DFT results

CuMnO2 in P-1, no. 2, (001)-plane biaxial strain: +2%, cell clamped out of plane | r2SCAN | max. atomic spin moment ms 3.733 μB | strain energy 6.495 meV/atom | average in-plane normal stress (+ tensile, − compressive) 4.795 GPa [measured: unstrained CuMnO2 (triclinic low-temperature crednerite (C-1 setting), P-1): ordered moment 3.03 μB (for Mn, 4 K, neutron powder diffraction)]
Ba3HfTiMnO9 in P3m1 | LDA | max. atomic spin moment ms 2.591 μB
Co2PtNi in Amm2, no. 38, -4.5% (100) biaxial strain | r2SCAN | max. atomic spin moment ms 1.983 μB
MnO in Cm, at 6 GPa | BLYP | max. atomic spin moment ms 4.062 μB [measured: MnO (Fm-3m) at ambient pressure: ordered moment 4.8 μB (for Mn)]
VO2(R) | HSE06 (remark: doubtful: the run may have ended in a false, metastable or unconverged electronic or spin state) | max. atomic spin moment ms 0.891 μB
Cu2CrGaO4 in P-3m1, no. 164, 120-degree spiral spin configuration | HSE06 | max. atomic spin moment ms 2.857 μB | magnetic energy difference ΔE vs. the FM-start calculation -9.297 meV per Cr atom
O in P42/mnm, no. 136, at 3 GPa | ωB97X | max. atomic spin moment ms 0.837 μB
MgMnMo2O8 in P2, no. 3, (010)-plane biaxial strain: +1%, cell clamped out of plane | PBEsol+U | max. atomic spin moment ms 4.572 μB
Ru2Ir9Co in P4/mmm, no. 123, -1% (100) biaxial strain | r2SCAN (remark: doubtful) | max. atomic spin moment ms 1.868 μB
NpSi2 in C2/c, no. 15, (001)-plane biaxial strain: +4.5%, cell clamped out of plane | HSE06 (remark: doubtful: the result may have an error that comes from the set-up or the analysis) | max. atomic spin moment ms 3.705 μB
Sr2FeNbO6 in C2/m, no. 12, -1.2% uniaxial strain parallel to [010] | r2SCAN (remark: not the ground state) | max. atomic spin moment ms 4.061 μB | strain energy 1.383 meV/atom | applied uniaxial stress (σ > 0 for tension) -2.963 GPa
Mo4MnGaSe8 in F-43m, -3% biaxial strain in the (111) plane | HSE06 | max. atomic spin moment ms 3.530 μB